When the hafnium zirconium titanium sulfide HfZrTiS6 (P3m1) is calculated with PBEsol, the N(E) within ~0.2 eV of E$_F$ is 0.348 states/eV per atom.
We ran PBEsol on manganese(II) telluride (MnTe) (#194) (remark: doubtful) and found that its N(E) within ~0.2 eV of E$_F$ is 0.402 states/eV per atom.
We ran RPBE on SiGe (P63/mmc) and found that its N(E) within ~0.2 eV of E$_F$ is 0.363 states/eV per atom.
We ran PBE on NaMnAs (P4/nmm) (remark: not the ground state) and found that its N(E) within ~0.2 eV of E$_F$ is 0.705 states/eV per atom, its spin polarisation near the Fermi level is -17.20 % and its largest single-site spin moment (m$_{max}$) is 2.098 μB. When it is measured, the ordered moment is 4.01 μB (for Mn, at 14 K, by neutron diffraction).
When a two-dimensional crystal of NbSSe (+1% in-plane biaxial strain) is calculated with LDA (VWN)+SOC, the N(E) within ~0.2 eV of E$_F$ is 0.912 states/eV per atom.
We ran LDA on ZrTi3Si2Ge2 (Pm) (+1.6% biaxial strain in the (010) plane, other dimensions held) and found that its N(E) within ~0.2 eV of E$_F$ is 0.452 states/eV per atom.
We ran LDA on KGeAsCl2 (P-6m2) (at 4.5 GPa) and found that its N(E) within ~0.2 eV of E$_F$ is 0.962 states/eV per atom.
When Au (Fm-3m) is calculated with PBEsol, the N(E) within ~0.2 eV of E$_F$ is 0.285 states/eV per atom, the avg. Fermi velocity v$_F$ is 13.35 10⁵ m/s, the ħω_p (directional average) is 8.891 eV and the (ρλ)_avg over directions is 8.438 10⁻¹⁶ Ω m². When it is measured, the plasma energy is 9.1 eV (Drude plasma energy).
We ran PBEsol on the tin lead silicide Sn$_3$Pb$_3$Si$_2$ (#156) and found that its N(E) within ~0.2 eV of E$_F$ is 0.232 states/eV per atom.
We ran r2SCAN on the zirconium molybdenum nitride ZrMoN$_2$ (#164) and found that its N(E) within ~0.2 eV of E$_F$ is 0.349 states/eV per atom.
We ran PBE on the copper thallium telluride Cu$_2$TlTe$_2$ (#139) (pressurized to 1 GPa) and found that its N(E) within ~0.2 eV of E$_F$ is 0.346 states/eV per atom.
When TlAl2CSb (P4mm) is calculated with PBE, the N(E) within ~0.2 eV of E$_F$ is 0.418 states/eV per atom.
We ran PBE on the hafnium titanium carbide Hf$_3$TiC$_4$ (#65) ([010]–[100] shear strain: +3%) and found that its N(E) within ~0.2 eV of E$_F$ is 0.144 states/eV per atom, its strain-induced change in total energy is 5.618 meV atom⁻¹ and its τ is 4.974 GPa.
We ran LDA on RuIrO4 (Cmmm) (-1.6% biaxial strain in the (010) plane) and found that its N(E) within ~0.2 eV of E$_F$ is 0.441 states/eV per atom, its strain-induced change in total energy is 13.39 meV atom⁻¹ and its mean in-plane stress σ$_∥$ (positive = tensile) is -13.73 GPa.
When ReMoC$_2$Te$_2$ (#10) (lattice parameters set to MoReC$_2$Se$_2$ values) is calculated with LDA, the N(E) within ~0.2 eV of E$_F$ is 0.338 states/eV per atom.
When CoAlTeSe (#156) is calculated with LDA, the N(E) within ~0.2 eV of E$_F$ is 0.631 states/eV per atom and the avg. Fermi velocity v$_F$ is 4.528 10⁵ m/s.
When In$_2$NP (#164) is calculated with LDA (VWN), the N(E) within ~0.2 eV of E$_F$ is 0.411 states/eV per atom and the avg. Fermi velocity v$_F$ is 6.631 10⁵ m/s.
We ran PBE on Ga5N2P2As (R3m) (+2% uniaxial strain along [0001], other dimensions held) and found that its N(E) within ~0.2 eV of E$_F$ is 0.059 states/eV per atom, its strain-induced change in total energy is 3.995 meV atom⁻¹ and its uniaxial stress σ (positive in tension) is 3.688 GPa.
We ran LDA on the cesium manganese phosphide CsMn$_2$P$_2$ (#139) and found that its N(E) within ~0.2 eV of E$_F$ is 0.779 states/eV per atom, its spin polarisation near the Fermi level is -62.08 % and its largest single-site spin moment (m$_{max}$) is 1.573 μB. In experiments on it, the ordered moment is 2.94 μB (for Mn, at 3.5 K, by neutron diffraction, on a powder).
We ran TPSS on CsCl-type ruthenium monosilicide (#221) and found that its N(E) within ~0.2 eV of E$_F$ is 0.120 states/eV per atom and its structural energy difference relative to the P213 form is -32.27 meV atom⁻¹.
When CuSnO2 (P4mm) (+0.5% biaxial strain in the (001) plane) is calculated with optB88-vdW, the N(E) within ~0.2 eV of E$_F$ is 0.340 states/eV per atom and the avg. Fermi velocity v$_F$ is 3.865 10⁵ m/s.
We ran r2SCAN on Cu3Au-type Au$_3$Li and found that its N(E) within ~0.2 eV of E$_F$ is 0.301 states/eV per atom and its avg. Fermi velocity v$_F$ is 7.841 10⁵ m/s.
When NbSTe (#160) is calculated with rev-vdW-DF2, the N(E) within ~0.2 eV of E$_F$ is 1.057 states/eV per atom and the avg. Fermi velocity v$_F$ is 1.943 10⁵ m/s.
We ran PBE on the titanium vanadium molybdenum silicide TiVMoSi$_6$ (#3) and found that its N(E) within ~0.2 eV of E$_F$ is 0.403 states/eV per atom.